Ag3 Al1 Au4 (space group P4/mmm)
functional: EAM (force field)
remark: doubtful: it relaxed to a cell whose proportions differ from the given one's by over 8%
modulus of rigidity (Hill average): 32.21 GPa
VRH-averaged elastic modulus E: 89.28 GPa
elastic constant C11: 197.4 GPa
elastic constant C12: 95.04 GPa
elastic constant C13: 115.2 GPa
elastic constant C33: 140.7 GPa

Cd1 K1 Li1 O2 (space group C2/m)
functional: r2SCAN meta-GGA
modulus of rigidity (Hill average): 19.67 GPa
VRH-averaged elastic modulus E: 52.76 GPa
Voigt-Reuss-Hill Poisson ratio ν_VRH: 0.341
polycrystalline longitudinal sound velocity: 4.438 km s⁻¹
isotropic aggregate VS: 2.178 km s⁻¹
Debye temperature ΘD from the average sound velocity: 293.6 K

As4 Bi1 Sb3 Sc4 Y4 (space group R3m)
functional: DFT (PBEsol)
modulus of rigidity (Hill average): 42.79 GPa
VRH-averaged elastic modulus E: 108.2 GPa
elastic constant C11: 127.2 GPa
elastic constant C12: 41.33 GPa
elastic constant C13: 58.32 GPa
elastic constant C33: 116.5 GPa

Co3 Ni5 Ru2 (space group P3m1)
functional: PET-OMat-S (machine-learned potential)
modulus of rigidity (Hill average): 93.40 GPa
VRH-averaged elastic modulus E: 244.4 GPa
elastic constant C11: 357.0 GPa
elastic constant C12: 163.6 GPa
elastic constant C13: 128.2 GPa
elastic constant C33: 361.7 GPa

Ba2GeNAs (space group P21/m)
functional: DFT (PBEsol)
modulus of rigidity (Hill average): 21.68 GPa
VRH-averaged elastic modulus E: 55.97 GPa
Voigt-Reuss-Hill Poisson ratio ν_VRH: 0.291
polycrystalline longitudinal sound velocity: 3.625 km s⁻¹
isotropic aggregate VS: 1.968 km s⁻¹
Debye temperature ΘD from the average sound velocity: 221.0 K

Hf1 O6 V2 (space group C2/m)
functional: MACE-MPA-0 (machine-learned potential)
modulus of rigidity (Hill average): 36.92 GPa
VRH-averaged elastic modulus E: 100.3 GPa
Voigt-Reuss-Hill Poisson ratio ν_VRH: 0.358
polycrystalline longitudinal sound velocity: 5.863 km s⁻¹
isotropic aggregate VS: 2.754 km s⁻¹
Debye temperature ΘD from the average sound velocity: 380.5 K

In3 Ni1 (space group P4_2/mnm)
functional: SevenNet-0 (machine-learned potential)
modulus of rigidity (Hill average): 10.13 GPa
VRH-averaged elastic modulus E: 28.98 GPa
elastic constant C11: 86.06 GPa
elastic constant C12: 69.94 GPa
elastic constant C13: 61.43 GPa
elastic constant C33: 73.58 GPa

Ag1 Bi1 Hg3 O6 (space group R-3c)
functional: r2SCAN meta-GGA
remark: doubtful: the cell is unstable against strain in DFT
modulus of rigidity (Hill average): 20.40 GPa
VRH-averaged elastic modulus E: 54.48 GPa
elastic constant C11: 78.22 GPa
elastic constant C12: 43.03 GPa
elastic constant C13: 38.36 GPa
elastic constant C33: 102.3 GPa

As2 In4 P1 Sb1 (space group I-42m)
functional: SevenNet-l3i5 (machine-learned potential)
modulus of rigidity (Hill average): 21.39 GPa
VRH-averaged elastic modulus E: 55.43 GPa
elastic constant C11: 67.18 GPa
elastic constant C12: 34.41 GPa
elastic constant C13: 34.40 GPa
elastic constant C33: 66.78 GPa

B1 Ga1 P2 Si4 (space group I-4)
functional: DFT-LDA
modulus of rigidity (Hill average): 73.08 GPa
VRH-averaged elastic modulus E: 177.1 GPa
highest zone-center phonon frequency of the computed cell: 693.9 cm-1
E_mix (ref. BSi2P and GaSi2P, both I-42d): 52.58 meV per atom
Voigt-Reuss-Hill Poisson ratio ν_VRH: 0.212
empirical Vickers hardness estimate: 11.04 GPa

Br6 Mn1 Sn1 Tl2 (space group R-3)
functional: PET-OMat-S (machine-learned potential)
modulus of rigidity (Hill average): 6.32 GPa
VRH-averaged elastic modulus E: 17.23 GPa
elastic constant C11: 32.82 GPa
elastic constant C12: 20.30 GPa
elastic constant C13: 15.59 GPa
elastic constant C33: 24.05 GPa

Cu4 Ga1 Pd7 (space group P-3m1)
functional: PET-OMAD-S (machine-learned potential)
modulus of rigidity (Hill average): 33.85 GPa
VRH-averaged elastic modulus E: 95.32 GPa
elastic constant C11: 273.0 GPa
elastic constant C12: 146.1 GPa
elastic constant C13: 99.92 GPa
elastic constant C33: 319.5 GPa

Ir4 Ru5 (space group I4/mmm)
functional: PET-OMat-S (machine-learned potential)
modulus of rigidity (Hill average): 209.9 GPa
VRH-averaged elastic modulus E: 515.8 GPa
elastic constant C11: 630.2 GPa
elastic constant C12: 106.2 GPa
elastic constant C13: 215.9 GPa
elastic constant C33: 517.0 GPa

beta-Cu2V2O7 (space group C2/c)
functional: r2SCAN meta-GGA
remark: not the ground state
modulus of rigidity (Hill average): 30.42 GPa
VRH-averaged elastic modulus E: 81.06 GPa
highest spin moment of any atom: 0.687 Bohr magnetons
Voigt-Reuss-Hill Poisson ratio ν_VRH: 0.332
polycrystalline longitudinal sound velocity: 5.588 km s⁻¹
isotropic aggregate VS: 2.802 km s⁻¹
lab value: Cu2V2O7 (Fdd2): ordered moment = 0.93 μB (for Cu, neutron diffraction)

Ge2 Si1 Ta3 V3 (space group P-62m)
functional: SevenNet-l3i5 (machine-learned potential)
modulus of rigidity (Hill average): 59.41 GPa
VRH-averaged elastic modulus E: 159.9 GPa
elastic constant C11: 241.7 GPa
elastic constant C12: 133.5 GPa
elastic constant C13: 148.7 GPa
elastic constant C33: 211.7 GPa

Bi3 Ga2 Mg3 (space group Fmmm)
functional: PET-MAD-S 1.6 (machine-learned potential)
modulus of rigidity (Hill average): 13.71 GPa
VRH-averaged elastic modulus E: 37.11 GPa
highest zone-center phonon frequency of the computed cell: 198.1 cm-1
Voigt-Reuss-Hill Poisson ratio ν_VRH: 0.354
polycrystalline longitudinal sound velocity: 2.929 km s⁻¹
isotropic aggregate VS: 1.393 km s⁻¹